DFT results

Co$_{2}$Ga$_{2}$Ge (space group P-3m1), under biaxial strain of +2% in the (0001) plane, other dimensions fixed | BLYP | density of electronic states g(E) within roughly 0.2 eV on either side of the Fermi level 0.711 states/eV per atom
Ru$_{2}$NiAl (space group Fm-3m), biaxial ε$_{∥}$ = +1%, (001) plane | r²SCAN | density of electronic states g(E) within roughly 0.2 eV on either side of the Fermi level 1.105 states/eV per atom | Fermi velocity averaged over the Fermi surface 2.779 10⁵ m/s | energy difference ΔE with respect to the unstrained lattice 1.993 meV/atom | average in-plane stress (tensile positive) 2.612 GPa
LiRu3C (space group Pm-3m) | GGA-PBEsol | density of electronic states g(E) within roughly 0.2 eV on either side of the Fermi level 1.270 states/eV per atom | Hill-averaged shear modulus G$_{H}$ 107.8 GPa | Hill-averaged Young's modulus 280.3 GPa | elastic stiffness constant C$_{11}$ 493.0 GPa | elastic stiffness constant C$_{12}$ 103.7 GPa | elastic stiffness constant C$_{44}$ 70.97 GPa
RhPt5Cu4 (space group P4/mmm) | DFT-LDA | density of electronic states g(E) within roughly 0.2 eV on either side of the Fermi level 1.130 states/eV per atom
Al$_{4}$NP$_{2}$Sb (space group P3m1) | r²SCAN | density of electronic states g(E) within roughly 0.2 eV on either side of the Fermi level 0.080 states/eV per atom
NaZn4As3 (space group R-3m), +1.6% uniaxial strain along [11-20] | WC | density of electronic states g(E) within roughly 0.2 eV on either side of the Fermi level 0.026 states/eV per atom
VCd$_{3}$ (space group Pm-3m), fixed NbCd$_{3}$ cell | r²SCAN | density of electronic states g(E) within roughly 0.2 eV on either side of the Fermi level 0.635 states/eV per atom | Fermi velocity averaged over the Fermi surface 4.949 10⁵ m/s | near-E$_{F}$ spin polarization 22.81 % | Hill-averaged shear modulus G$_{H}$ 26.25 GPa | Hill-averaged Young's modulus 70.58 GPa | elastic stiffness constant C$_{11}$ 92.58 GPa
La$_{2}$Al$_{2}$Pb$_{3}$Ge (space group P3m1), under uniaxial strain of -0.8% in the [11-20] direction | HSE | density of electronic states g(E) within roughly 0.2 eV on either side of the Fermi level 0.423 states/eV per atom | energy difference ΔE with respect to the unstrained lattice 0.335 meV/atom | uniaxial stress (tension positive) -0.402 GPa
Ti3MoRu3Co (space group P4mm), +3% biaxial strain in the (100) plane | DFT-LDA | density of electronic states g(E) within roughly 0.2 eV on either side of the Fermi level 0.728 states/eV per atom | near-E$_{F}$ spin polarization -14.23 % | maximum spin magnetic moment on a single atom 0.925 Bohr magnetons
CaAu$_{4}$In$_{2}$ (space group I4/mmm) | r²SCAN | density of electronic states g(E) within roughly 0.2 eV on either side of the Fermi level 0.268 states/eV per atom
Ti$_{6}$NiAl (space group Pm-3), under biaxial strain of +1% in the (001) plane, other dimensions fixed | HSE | density of electronic states g(E) within roughly 0.2 eV on either side of the Fermi level 0.760 states/eV per atom | energy difference ΔE with respect to the unstrained lattice 2.821 meV/atom | average in-plane stress (tensile positive) 2.832 GPa
VZr2S3Se3 (space group R3) | r²SCAN+rVV10 | density of electronic states g(E) within roughly 0.2 eV on either side of the Fermi level 0.514 states/eV per atom | near-E$_{F}$ spin polarization 87.59 % | maximum spin magnetic moment on a single atom 1.371 Bohr magnetons
Ba2Ga3Al4Ge (space group P-4m2), +4.5% biaxial strain in the (001) plane | GGA-PBEsol | density of electronic states g(E) within roughly 0.2 eV on either side of the Fermi level 0.325 states/eV per atom | average in-plane stress (tensile positive) 3.804 GPa
NbGe (space group Immm), under uniaxial strain of +1.5% in the [100] direction | DFT-LDA | density of electronic states g(E) within roughly 0.2 eV on either side of the Fermi level 0.302 states/eV per atom | Fermi velocity averaged over the Fermi surface 3.314 10⁵ m/s
PtV$_{2}$S$_{2}$Se$_{4}$ (space group C2/m) | vdW-DF3-opt1 | density of electronic states g(E) within roughly 0.2 eV on either side of the Fermi level 0.253 states/eV per atom
Ti$_{4}$InN$_{2}$S (space group P-6m2), biaxial ε$_{∥}$ = +1.2%, (11-20) plane | HSEsol | density of electronic states g(E) within roughly 0.2 eV on either side of the Fermi level 0.382 states/eV per atom | energy difference ΔE with respect to the unstrained lattice 4.596 meV/atom | average in-plane stress (tensile positive) 4.632 GPa
Nb$_{2}$MoSe$_{4}$Te$_{2}$ (space group P3m1), under uniaxial strain of -1.5% in the [1-100] direction | r²SCAN | density of electronic states g(E) within roughly 0.2 eV on either side of the Fermi level 0.744 states/eV per atom
CsCl-type neptunium monoselenide | MS1 | density of electronic states g(E) within roughly 0.2 eV on either side of the Fermi level 2.602 states/eV per atom | Fermi velocity averaged over the Fermi surface 1.075 10⁵ m/s | near-E$_{F}$ spin polarization 95.31 % | maximum spin magnetic moment on a single atom 4.486 Bohr magnetons [measured: NpSe (Fm-3m): ordered moment = 1.3 μB (for Np)]
rhenium triboride (space group R-3m), biaxial ε$_{∥}$ = +3%, (0001) plane | DFT-LDA | density of electronic states g(E) within roughly 0.2 eV on either side of the Fermi level 0.364 states/eV per atom
Sr$_{2}$CoPO$_{6}$ (space group Fm-3m) | BLYP | density of electronic states g(E) within roughly 0.2 eV on either side of the Fermi level 0.385 states/eV per atom | near-E$_{F}$ spin polarization -99.93 % | maximum spin magnetic moment on a single atom 2.770 Bohr magnetons
PdCoIn4 (space group P4/mmm) | HSE12s+SOC (remark: doubtful: the run may have ended in a false, metastable or unconverged electronic or spin state) | density of electronic states g(E) within roughly 0.2 eV on either side of the Fermi level 0.293 states/eV per atom
AcFeO$_{6}$Cl (space group P312) | MGGAC (remark: doubtful: the average over energy may be far from the value at the Fermi level itself, and can even change the other way) | density of electronic states g(E) within roughly 0.2 eV on either side of the Fermi level 0.217 states/eV per atom
Co$_{5}$CuAl$_{4}$ (space group P4/mmm) | DFT-LDA | density of electronic states g(E) within roughly 0.2 eV on either side of the Fermi level 0.721 states/eV per atom | near-E$_{F}$ spin polarization -39.05 % | maximum spin magnetic moment on a single atom 0.416 Bohr magnetons
PtCu$_{3}$ (space group Pm-3m) | r²SCAN | density of electronic states g(E) within roughly 0.2 eV on either side of the Fermi level 0.446 states/eV per atom | Fermi velocity averaged over the Fermi surface 5.979 10⁵ m/s